zinc-blende AlAs in F-43m, (110) surface, 4.1 Å film by HSE06@PBE -> calculated direct band gap 2.838 eV; vs expt.: bulk AlAs (zincblende, F-43m): smallest direct gap 3.0 eV
intermetallic Fe4Ni3 in #12 by MACE-MPA-0 (machine-learned potential) -> VRH shear modulus G 50.49 GPa, polycrystalline Young's modulus (Hill) 138.9 GPa, Poisson's ratio (Voigt–Reuss–Hill average) 0.376, v_L (polycrystal) 5.566 km/s, speed of sound (shear waves, polycrystal) 2.485 km/s, θ_D from the mean sound velocity 368.8 K
CrSBr in #59 by rSCAN -> total magnetic moment per atom 1.0 μB/atom; vs expt.: saturation moment per atom 0.9167 μB (orthorhombic layered van der Waals, single crystal, in a saturating field, magnetization)
AuCuAl2 in P21/m, (100) surface, 12.4 Å film by RPBE -> work function 4.1 eV
indium gallium aluminum phosphide (In2GaAlP4) in #6 by LDA -> average volume per atom 22 Å^3/atom
zirconium platinum germanide (ZrPtGe2) in #31, neutral vacant Pt site (Va_Pt), 32-atom cell by PBEsol -> electronic DOS in a window of about ±0.4 eV centered on the Fermi energy 0.383 states/eV per atom
silver arsenide (Ag3As) in #194, (0001) surface, 7.2 Å film by PBE -> electronic DOS in a window of about ±0.2 eV centered on the Fermi energy 0.418 states/eV per atom
intermetallic CoNiAl2 in #4 by MEAM (force field) (remark: without LO-TO splitting) -> ω_max(Γ) 448 cm^-1
yttrium ruthenium silicide (YRu2Si2) in #139, neutral Y-on-Ru antisite (Y_Ru), 25-atom cell, from the pure elements by r2SCAN -> formation energy 3.5 eV
BiIn2SbTe6 in Cm, Cd substituting for In (site 2 of 2), 1 in 6 by PET-OMAD-S (machine-learned potential) (remark: doubtful: it includes the strain energy of another functional's geometry) -> energy of substitution 0.3 eV
TiAsCl in #156, isolated sheet, 2 layers by PBE+D3(BJ) -> energy of cleavage 0.4 J/m^2
TiP in Fm-3m, neutral Ti vacancy, 32-atom cell by PBEsol -> electronic DOS in a window of about ±0.4 eV centered on the Fermi energy 0.565 states/eV per atom
tin silicide (SnSi2) in #8, In atom occupying a Sn lattice site (In_Sn) (site 3 of 4), 1 in 12 by r2SCAN -> energy of substitution 0.2 eV
ordered Ge0.5Sn0.5O2 in #65, (100) surface, 6.5 Å film by MACE-MPA-0+D3(BJ) (machine-learned potential) -> surface energy per unit area 1.1 J/m^2
palladium nickel silicide (PdNiSi2) in #11, (001) surface, 17.8 Å film by PBE -> surface energy per unit area 1.6 J/m^2
bismuth bromide (BiBr3), isolated sheet by optB88-vdW -> valence band maximum below the vacuum level 7.5 eV
intermetallic IrCo2Ga3 in #123, (110) surface, 8.3 Å film by PBEsol -> electronic DOS in a window of about ±0.2 eV centered on the Fermi energy 0.674 states/eV per atom, maximum spin magnetic moment on a single atom 0.000 Bohr magnetons
TaMoSSe3 in #156, P atom occupying a Se lattice site (P_Se) (site 2 of 3), 8.33% P by r²SCAN+D3(BJ) -> electronic DOS in a window of about ±0.4 eV centered on the Fermi energy 0.341 states/eV per atom
iridium oxide (IrO2), (100)-cut slab, about 9 Å thick, with S for the outermost O by PBE -> calculated band gap 0.0 eV
Sr2NCl in #166, C atom occupying a N lattice site (C_N), under +1% of biaxial strain in the (0001) plane, 1 in 7 by PBEsol -> cell spin magnetic moment 1 Bohr magnetons
HgMg3S2Te2 in #156, (11-20) surface, 8.6 Å film by WC -> CBM depth below vacuum 3.7 eV
HfVN2 in P-6m2, neutral H interstitial, 32-atom cell by r2SCAN -> maximum atomic displacement in the host lattice 0.162 Å
L12 ThRh3, neutral native Th interstitial (Th_i), 32-atom cell, Th-rich by r²SCAN+D3(BJ) (remark: doubtful) -> formation energy 0.4 eV
LaCu2Ge2 in I4/mmm, (100) surface, 8.5 Å film by r²SCAN+rVV10 -> electronic DOS in a window of about ±0.2 eV centered on the Fermi energy 0.480 states/eV per atom
lutetium gold germanide (LuAuGe) in #186, (11-20) surface, 6.7 Å film by r2SCAN -> electronic DOS in a window of about ±0.2 eV centered on the Fermi energy 0.514 states/eV per atom
LiNbO3-type ZnSnO3 in R3c by PBEsol -> calculated band gap 1.2 eV; vs expt.: band gap 3.4 eV
SiO2 in #1, Ag atom occupying a Si lattice site (Ag_Si) (site 4 of 4), 1 in 8 by HSE06@PBE -> calculated maximum bandgap in the neighbourhood of the Fermi energy 4.296 eV, calculated gap between the highest occupied and lowest unoccupied levels 1.897 eV, cell spin magnetic moment 1 Bohr magnetons, maximum spin magnetic moment on a single atom 0.219 Bohr magnetons; vs expt.: undoped SiO2 (α-quartz, P3121): band gap 8.9 eV
ordered Hf0.5Zr0.5Se2, neutral vacant Zr site (Va_Zr) in a sheet, 24-atom cell, from the pure elements by PET-OMat-S (machine-learned potential) (remark: doubtful: the cell's symmetry or starting geometry may have kept it from a lower structure) -> formation energy 7.1 eV
tungsten selenide (WSe2), Bi atom occupying a W lattice site (Bi_W) in a sheet, 1 in 12 by LDA -> energy of substitution 4.8 eV
SnSi3O8 in C2/m by LDA -> hole eff. mass (directional harmonic avg.) 1.320 m_0
ordered Mg0.8Zn0.2O in #12, (100) surface, 4.3 Å film by MACE-MPA-0+D3(BJ) (machine-learned potential) -> surface energy per unit area 3.3 J/m^2
Mg2SnSiN4 in I-4 by PBE -> hole eff. mass (directional harmonic avg.) 1.092 m_0